Computed values

1. rock-salt YSb [Fm-3m]: r2SCAN+rVV10 energy of formation -1.4 eV per atom [experiment: formation enthalpy -1.08 eV/atom (NaCl type)]
2. W₄Se₅S₃ [R3m, #160]: r2SCAN+rVV10 energy of formation -0.7 eV per atom
3. Sc₄ZrAu₅ [C2/m, #12]: revTPSS energy of formation -0.7 eV per atom
4. beta-MnO2 [P42/mnm]: r2SCAN energy of formation -2.0 eV per atom [experiment: formation enthalpy -520 kJ/mol (298 K, Kubaschewski thermochemical tables)]
5. Sr₃CaHgSi [P2₁/m, #11]: r2SCAN energy of formation -0.4 eV per atom
6. CaGa2N2 [R-3m]: r2SCAN energy of formation -0.8 eV per atom
7. SiB₄O₈ [I4̄, #82]: r2SCAN energy of formation -2.6 eV per atom
8. rock-salt DyBi: r2SCAN+rVV10 energy of formation -1.1 eV per atom [experiment: formation enthalpy -45 kcal/mol (NaCl type)]
9. YNi₂Cu₂Zn [Cmmm, #65]: r2SCAN energy of formation -0.3 eV per atom
10. SmScS₃ [Pnma, #62]: HSE06+D3 energy of formation -2.3 eV per atom
11. LiAg₂Ge [Fm3̄m, #225]: r2SCAN energy of formation -0.1 eV per atom
12. OsAsS [P2₁, #4]: r2SCAN+rVV10 energy of formation -0.4 eV per atom
13. Al₅Sb₃Te₃ [Pmm2, #25]: r2SCAN+rVV10 energy of formation -0.4 eV per atom
14. TaWRe₂ [Fm3̄m, #225]: r2SCAN energy of formation -0.2 eV per atom
15. CsTi₆Ge₂Si₄Te₆ [Fmmm, #69]: r2SCAN energy of formation -0.7 eV per atom
16. CoNiBe2 [Fm-3m]: r2SCAN+rVV10 energy of formation -0.3 eV per atom